Calculated properties

Compound  Symmetry  System  Theory  Remark  Result  measured
H₆FeO₃F₃  R3m  -  PET-OMat-S (machine-learned potential)  not the ground state; doubtful: it relaxed to a cell whose proportions differ from the given one's by over 8%  elastic stiffness coefficient c44 9.15 GPa; Poisson's ratio (Voigt–Reuss–Hill average) 0.405; aggregate compressional wave velocity VP 4.485 km/s; polycrystalline transverse sound velocity 1.791 km/s; Debye temperature derived from elastic moduli 275.0 K  -
CdCl2-type cobalt(II) chloride  R3̄m  -  r²SCAN+rVV10  -  elastic stiffness coefficient c44 6.70 GPa; maximum local spin moment 2.624 μB; Poisson's ratio (Voigt–Reuss–Hill average) 0.294  ordered moment = 3.1 μB (rhombohedral, for Co, neutron diffraction)
FeNi₆Cu  P4/mmm  -  PET-OMat-S (machine-learned potential)  -  elastic stiffness coefficient c44 127.8 GPa; Poisson's ratio (Voigt–Reuss–Hill average) 0.294; aggregate compressional wave velocity VP 5.854 km/s; polycrystalline transverse sound velocity 3.163 km/s; Debye temperature derived from elastic moduli 473.0 K  -
ZrAgSn  P6̄2m  -  PBEsol  -  elastic stiffness coefficient c44 52.49 GPa; Poisson's ratio (Voigt–Reuss–Hill average) 0.324; aggregate compressional wave velocity VP 4.426 km/s; polycrystalline transverse sound velocity 2.258 km/s; Debye temperature derived from elastic moduli 277.0 K  -
Ba4As2S  Fd-3m  -  r²SCAN  -  elastic stiffness coefficient c44 9.72 GPa; Poisson's ratio (Voigt–Reuss–Hill average) 0.389; aggregate compressional wave velocity VP 3.064 km/s; polycrystalline transverse sound velocity 1.307 km/s; Debye temperature derived from elastic moduli 124.3 K  -
MgHg₃Te₄  P4̄m2  -  PET-OMat-S (machine-learned potential)  -  elastic stiffness coefficient c44 19.33 GPa; Poisson's ratio (Voigt–Reuss–Hill average) 0.315; aggregate compressional wave velocity VP 2.810 km/s; polycrystalline transverse sound velocity 1.461 km/s; Debye temperature derived from elastic moduli 146.9 K  -
Cu₃Se₂  R32  constrained to the Pd₃Se₂ lattice  SevenNet-l3i5 (machine-learned potential)  -  elastic stiffness coefficient c44 11.99 GPa; Poisson's ratio (Voigt–Reuss–Hill average) 0.308; aggregate compressional wave velocity VP 2.835 km/s; polycrystalline transverse sound velocity 1.494 km/s; Debye temperature derived from elastic moduli 184.1 K  -
CdSe (cadmium selenide)  P6₃/mmc  -  PET-OMat-S (machine-learned potential)  -  elastic stiffness coefficient c44 2.65 GPa; Poisson's ratio (Voigt–Reuss–Hill average) 0.431; aggregate compressional wave velocity VP 3.301 km/s; polycrystalline transverse sound velocity 1.147 km/s; Debye temperature derived from elastic moduli 134.4 K  CdSe (P63mc): Poisson's ratio = 0.38 (polycrystal, 295 K, from pulse-echo speeds of sound), longitudinal speed of sound = 3.68 km/s (polycrystal, 295 K, ultrasonic pulse-echo), transverse speed of sound = 1.622 km/s (polycrystal, 295 K, ultrasonic pulse-echo), Debye temperature = 181 K
CuGeO₃ (copper germanate)  R3c  -  MACE-MPA-0 (machine-learned potential)  -  elastic stiffness coefficient c44 42.27 GPa; Poisson's ratio (Voigt–Reuss–Hill average) 0.355; aggregate compressional wave velocity VP 6.410 km/s; polycrystalline transverse sound velocity 3.039 km/s; Debye temperature derived from elastic moduli 473.2 K  -
Sr₃Ta₂ZrO₉  P3̄m1  -  MACE-MPA-0 (machine-learned potential)  -  elastic stiffness coefficient c44 89.74 GPa; Poisson's ratio (Voigt–Reuss–Hill average) 0.318; aggregate compressional wave velocity VP 6.100 km/s; polycrystalline transverse sound velocity 3.149 km/s; Debye temperature derived from elastic moduli 437.7 K  -
Y₃NiIn₅  P6̄2m  -  MACE-MPA-0 (machine-learned potential)  -  elastic stiffness coefficient c44 53.77 GPa; Poisson's ratio (Voigt–Reuss–Hill average) 0.274; aggregate compressional wave velocity VP 3.927 km/s; polycrystalline transverse sound velocity 2.192 km/s; Debye temperature derived from elastic moduli 252.3 K  -
Ti₂Cr₂N₃  I4/mmm  -  PET-OMat-S (machine-learned potential)  -  elastic stiffness coefficient c44 96.38 GPa; Poisson's ratio (Voigt–Reuss–Hill average) 0.175; aggregate compressional wave velocity VP 7.409 km/s; polycrystalline transverse sound velocity 4.651 km/s; Debye temperature derived from elastic moduli 707.3 K  -